First-principles data

C54 TiSi2 (Fddd), uniaxial ε_[010] = +1.5%, ε⊥ = 0 / PBE / DOS near EF (about ±0.2 eV) 0.378 states/eV per atom / strain energy per atom 2.783 meV/atom / stress along the uniaxial loading direction (positive for tension) 4.345 GPa
InBAs2 (R3m), on the lattice of GaBAs2 / PBEsol / calculated band gap 0.00 eV
rock-salt KCl, P = 8 GPa / PBEsol / C44 1.66 GPa / polycrystalline Poisson's ratio ν (Hill average) 0.383 [measured: KCl (cubic, Fm-3m) at ambient pressure: C44 6.3 GPa (single crystal); KCl (rocksalt, Fm-3m) at ambient pressure: Poisson's ratio 0.29]
rock-salt CsF (Fm-3m) / PBE / calculated band gap 5.29 eV [measured: band gap 10.0 eV]
Ti4C3N (Pm-3m) / PBEsol / ΔEf -1.22 eV/atom
rock-salt CaS (Fm-3m) / PET-MAD-S 1.6 (machine-learned potential) / direction-averaged lattice contribution to the thermal conductivity at 300 K 24.34 W m-1 K-1 / κl,avg (300 K, no isotope scattering) 26.14 W m-1 K-1
LiI (Fm-3m), P = 1 GPa / PBE0@PBE / calculated Eg (direct) 6.156 eV [measured: LiI (NaCl structure, Fm-3m) at ambient pressure: band gap 6.1 eV]
TaTiGe2 (P4mm) / PBEsol / bulk elastic modulus 148 GPa
AlScN2 (R-3m), (0001) plane strained biaxially by -2.4% / PBEsol / C33 580.1 GPa / C44 161.3 GPa / strain energy per atom 21.14 meV/atom / average of the two in-plane principal stresses (tension taken as positive) -15.02 GPa / polycrystalline Poisson's ratio ν (Hill average) 0.222 / polycrystalline longitudinal sound velocity 10.84 km s⁻¹
ZrHf2C3 (P-3m1) / PET-OMAD-S (machine-learned potential) (remark: without LO-TO splitting) / highest optical phonon frequency at Γ 642 cm⁻¹
cubic BaF2 (Fm-3m), +2.4% uniaxial strain along [001], other dimensions held / WC / strain energy per atom 3.241 meV/atom / stress along the uniaxial loading direction (positive for tension) 2.168 GPa
zinc-blende ZnS, (001) plane strained biaxially by +1.2% / LDA / strain energy per atom 1.678 meV/atom / average of the two in-plane principal stresses (tension taken as positive) 1.183 GPa
Cu3Au-type PtCu3 / PBEsol / polycrystalline longitudinal sound velocity 4.684 km s⁻¹ / shear sound speed (polycrystalline) 2.233 km s⁻¹ / θD from elastic constants 323.5 K
rock-salt TaC (Fm-3m), at 8 GPa / PBE / DOS near EF (about ±0.2 eV) 0.307 states/eV per atom / mean Fermi velocity ⟨vF⟩ 9.856 10⁵ m/s
CdNi3P (Pm-3m) / r²SCAN / DOS near EF (about ±0.2 eV) 0.423 states/eV per atom / direction-averaged Drude plasma frequency 3.727 eV / (ρλ)_avg over directions 14.93 10⁻¹⁶ Ω m²
AgNi2Ge (Fm-3m) / LDA / V/N 12.4 Å³ per atom
fcc Cu, (001) plane strained biaxially by -1.6% / PBE / product of resistivity and electron mean free path in the ab plane 6.757 10⁻¹⁶ Ω m² / product of resistivity and electron mean free path along the c direction 6.623 10⁻¹⁶ Ω m² / strain energy per atom 2.276 meV/atom / average of the two in-plane principal stresses (tension taken as positive) -2.213 GPa
alpha-Sn, (110) plane strained biaxially by -0.8% / GFN1-xTB (tight binding) / strain energy per atom 1.331 meV/atom / average of the two in-plane principal stresses (tension taken as positive) -0.758 GPa
NiAs-type CuSn, -2% uniaxial strain parallel to [0001] / LDA / V/N 17.5 Å³ per atom [measured: unstrained CuSn (P63/mmc): volume 19.33 Å³/atom (diffraction)]
Au3CsTe2 (P-3m1), in the unit cell of CsAu3Se2 / r²SCAN / calculated band gap 1.66 eV
antifluorite Li2O, (111) plane strained biaxially by +2.4% / r²SCAN / calculated Eg (direct) 6.026 eV
YTlS2 (R-3m) / PBEsol / V/N 25.0 Å³ per atom
rock-salt CdO, P = 2 GPa / PBE (remark: doubtful) / DOS near EF (about ±0.2 eV) 0.043 states/eV per atom
B1 CsBr / PBEsol / V/N 46.7 Å³ per atom